At the HSE06 level, rhombohedral Mg2SeS (#166) shows a volume of 18.9 Å³ per atom.

According to r²SCAN, monoclinic Na3Mg2SbS6 (#12) has a volume of 20.1 Å³ per atom.

When K3Ta3O6(BO3)2 (P-62m) is measured, the volume is 13.02 Å³/atom (diffraction). According to r²SCAN, hexagonal K3Ta3O6(BO3)2 (#189) has a volume of 13.1 Å³ per atom.

At the r²SCAN level, orthorhombic MgAl2SnN4 (#31) shows a volume of 12.0 Å³ per atom.

Measurements on SrCuSn2 (Cmcm) find a volume of 25.24 Å³/atom (diffraction). According to r²SCAN, orthorhombic SrCuSn2 (#63) has a volume of 25.5 Å³ per atom.

At the r²SCAN level, orthorhombic ThTa2O7 (#74) shows a volume of 13.8 Å³ per atom.

At the r²SCAN level, rhombohedral Zr2Ir3In2 (#166) shows a volume of 19.1 Å³ per atom.

At the r²SCAN level, tetragonal Fe31Pd32Cu (#139) shows a volume of 13.7 Å³ per atom.

At the r2SCANh level, monoclinic Lu7YTa8O32 (#5) shows a volume of 11.9 Å³ per atom.

According to r2SCAN+U, orthorhombic La9Ni5O19 (#42) has a volume of 14.3 Å³ per atom.

At the vdW-DF-cx level, BaPbO2 (C2/c) shows a volume of 19.5 Å³ per atom.

According to r²SCAN, ZnSnP4O12 (P21/c) (no spin) has a volume of 13.2 Å³ per atom.

At the r²SCAN level, Pt3Au7 (C2/m) shows a volume of 16.8 Å³ per atom.

At the r2SCAN+rVV10 level, YCuZnAs2 (P3m1) shows a volume of 19.2 Å³ per atom.

According to HSE06, In4TiO8 (C2/m) has a volume of 13.9 Å³ per atom.

According to r2SCAN+rVV10, C14 YOs2 (#194) has a volume of 17.7 Å³ per atom.

According to r²SCAN, triclinic Y5AuTe4 (#2) has a volume of 29.2 Å³ per atom.

At the r²SCAN level, CaGa2Ge2O8 (C2/c) shows a volume of 14.3 Å³ per atom.

According to r²SCAN, tetragonal SrNi2Sb2 (#139) has a volume of 21.3 Å³ per atom.

At the HSE06 level, triclinic Ba4ZrN4 (#2) shows a volume of 22.5 Å³ per atom.

According to r²SCAN, monoclinic Ca2PtRhO6 (#12) has a volume of 11.2 Å³ per atom.

At the r2SCAN+rVV10 level, rhombohedral ScIn3S6 (#146) shows a volume of 21.8 Å³ per atom.

At the r2SCAN+rVV10 level, orthorhombic MgCd2ZnO4 (#74) shows a volume of 11.2 Å³ per atom.

According to r2SCAN+rVV10, monoclinic AgRhTe4 (#10) has a volume of 26.2 Å³ per atom.